DFT results

* BaCoSiO$_4$ in #9: GGA-PBEsol maximum on-site magnetic moment 2.28 Bohr magnetons, saturation magnetization 0.00 T, min(E$_{non}$-FM) − E$_{FM}$ -3 meV per magnetic atom
* MnFeCo$_4$P$_2$ in #129: r²SCAN maximum on-site magnetic moment 3.49 Bohr magnetons, saturation magnetization 1.71 T, magnitude of the spin polarization at the Fermi level 95 %, min(E$_{non}$-FM) − E$_{FM}$ 107 meV per magnetic atom
* U$_2$Rh$_6$B in #225: r²SCAN maximum on-site magnetic moment 1.64 Bohr magnetons, saturation magnetization 0.15 T, magnitude of the spin polarization at the Fermi level 78 %, min(E$_{non}$-FM) − E$_{FM}$ 64 meV per magnetic atom
* RhVCl6 in Fdd2: GGA-PBE maximum on-site magnetic moment 1.66 Bohr magnetons, saturation magnetization 0.00 T, min(E$_{non}$-FM) − E$_{FM}$ -3 meV per magnetic atom
* Mn$_2$O$_3$ in #60: r2SCAN+U+rVV10 maximum on-site magnetic moment 3.29 Bohr magnetons, saturation magnetization 0.00 T, min(E$_{non}$-FM) − E$_{FM}$ -13.1 meV per magnetic atom [experimental value: Mn2O3 (Pbca): ordered moment = 4.2 μB (for Mn, 2 K, neutron powder diffraction)]
* NaCuFe$_2$S$_4$ in #2: r²SCAN maximum on-site magnetic moment 3.37 Bohr magnetons, saturation magnetization 0.00 T, min(E$_{non}$-FM) − E$_{FM}$ -417 meV per magnetic atom
* LiCo2O4 in Imma: r2SCAN+U maximum on-site magnetic moment 2.78 Bohr magnetons, saturation magnetization 0.00 T, min(E$_{non}$-FM) − E$_{FM}$ -13 meV per magnetic atom
* Y2MnFeO6 in P21/c: r2SCAN+U maximum on-site magnetic moment 3.89 Bohr magnetons, saturation magnetization 0.00 T, min(E$_{non}$-FM) − E$_{FM}$ -79.8 meV per magnetic atom
* Cu$_2$ZnTcO$_6$ in #65: r²SCAN maximum on-site magnetic moment 1.28 Bohr magnetons, saturation magnetization 0.11 T, magnitude of the spin polarization at the Fermi level 96 %, min(E$_{non}$-FM) − E$_{FM}$ -46 meV per magnetic atom
* VHPO$_4$ in #36: r2SCAN+U maximum on-site magnetic moment 2.23 Bohr magnetons, saturation magnetization 0.00 T, min(E$_{non}$-FM) − E$_{FM}$ -61.5 meV per magnetic atom
* Co$_2$O(AsO$_4$) in #15: r2SCAN+U (remark: the magnetic order is undecided) maximum on-site magnetic moment 2.64 Bohr magnetons, saturation magnetization 0.26 T, magnitude of the spin polarization at the Fermi level 100 %, min(E$_{non}$-FM) − E$_{FM}$ -1.6 meV per magnetic atom
* Nb$_4$Co$_{17}$Be$_8$Si$_{11}$ in #160: r²SCAN maximum on-site magnetic moment 0.54 Bohr magnetons, saturation magnetization 0.00 T, magnitude of the spin polarization at the Fermi level 0.0 %, min(E$_{non}$-FM) − E$_{FM}$ -14 meV per magnetic atom
* U4PdGa12 in Im-3m: r²SCAN maximum on-site magnetic moment 2.32 Bohr magnetons, saturation magnetization 0.00 T, magnitude of the spin polarization at the Fermi level 0.0 %, min(E$_{non}$-FM) − E$_{FM}$ -58 meV per magnetic atom
* Na$_3$FeO$_4$ in #13: r2SCAN+U maximum on-site magnetic moment 2.69 Bohr magnetons, saturation magnetization 0.00 T, min(E$_{non}$-FM) − E$_{FM}$ -27 meV per magnetic atom
* LuRu$_3$BeB in #187: r²SCAN maximum on-site magnetic moment 0.20 Bohr magnetons, saturation magnetization 0.09 T, magnitude of the spin polarization at the Fermi level 12 %, min(E$_{non}$-FM) − E$_{FM}$ 2 meV per magnetic atom
* CoVReO$_7$ in #36: r2SCAN+U (remark: the magnetic order is undecided) maximum on-site magnetic moment 2.55 Bohr magnetons, saturation magnetization 0.19 T, min(E$_{non}$-FM) − E$_{FM}$ 0.0 meV per magnetic atom